[B1WC] Cs₄ZnSb₂ (#166), fixed Fr₄ZnSb₂ cell: computed electronic band gap = 1.64 eV
[DD-RSH-CAM+SOC] B2Al2PSb2As (C2): computed electronic band gap = 0.73 eV
[HISS] InAl3Sb4 (Pmm2): computed electronic band gap = 1.82 eV
[TPSS] Zr₂CuB₂ (#65), fixed Ti₂CuB₂ cell: computed electronic band gap = 0.00 eV
[r2SCANh] Sr2GeSe4 (Ama2), -2.25% biaxial strain in the (001) plane: computed electronic band gap = 2.61 eV; vs lab value: unstrained Sr2GeSe4 (Ama2): band gap 2.0 eV (optical)
[HSE06] Hf₃S₅Te (#157): computed electronic band gap = 1.51 eV
[DD-RSH-CAM] Y₂ScInN₄ (#65), P = 8 GPa: computed electronic band gap = 2.04 eV
[HSE06] CoI₃ (#148): computed electronic band gap = 1.63 eV
[r2SCAN0] CaBi₂ZrO₆ (#146): computed electronic band gap = 5.31 eV
[HSE12s] AlPt₂Zn₂Ga₂ (#166), fixed MgPt₂Zn₂Ga₂ cell: computed electronic band gap = 0.00 eV
[GGA-PBEsol] Ba₂GaNbO₆ (#225), +1.5% biaxial strain parallel to (111): computed electronic band gap = 3.27 eV
[HSE06] Ba₃InN (#221): computed electronic band gap = 0.00 eV